Computed values

[r2SCAN+D4+SOC] AuBi₂Sb (R-3m, #166), (10-10) surface plane, 6.2 Å film: work function = 4.4 eV
[DFT (PBEsol)] Pd₂Se₃ (R-3c, #167), (0001) surface plane, 5.5 Å film: work function = 5.5 eV
[r2SCAN meta-GGA] YSc2N3 (Pmmn): volume = 12 Å³ per atom
[DFT (PBEsol)] Sr5InGe2 (Fmmm), Pb substituting for In, 1 in 4: substitution energy = -0.8 eV
[r2SCAN meta-GGA] Zr₄HfWPd₂Si₈ (Cm, #8) (remark: doubtful: the cells may differ in a second way, such as a distortion that only some of them made, so their differences needn't come from the stated change): mean distance to the nearest neighbour = 2.518 Å
[BEEF-vdW] Sr₂NiCu (R3m, #160), (11-20) surface plane, 6.2 Å film: density of states within about 0.2 eV of the Fermi level = 0.844 states/eV per atom
[HSE06 hybrid DFT] Ni₅Ga₄Al (P4/mmm, #123), (110) surface plane, 4.1 Å film: density of states within about 0.2 eV of the Fermi level = 0.497 states/eV per atom
[r2SCAN+rVV10] Co₃Cu (R-3m, #166), (11-20) surface plane, 4.9 Å film (remark: doubtful): spin polarisation near the Fermi level = -49.65 %
[HSE06 hybrid DFT] RbTlCdSe₂ (C2/m, #12), (010) surface plane, 8.8 Å film: calculated smallest direct gap = 2.534 eV
[HSE06 hybrid DFT] Ba2Ga3Sn (Pmm2): density of states within about 0.4 eV of the Fermi level = 0.361 states/eV per atom
[PET-OMat-S (machine-learned potential)] ScAsS₃ (Pnma, #62), Sn atom occupying an As lattice site (Sn_As), 1 in 8 (remark: doubtful: it includes the strain energy of another functional's geometry): substitution energy = -0.3 eV
[r2SCAN+rVV10] La₂CrO₆ (C2/c, #15): calculated widest gap near the Fermi level = 2.205 eV, calculated gap between filled and empty levels = 2.205 eV [observed: band gap = 2.39 eV (powder, diffuse reflectance absorption edge)]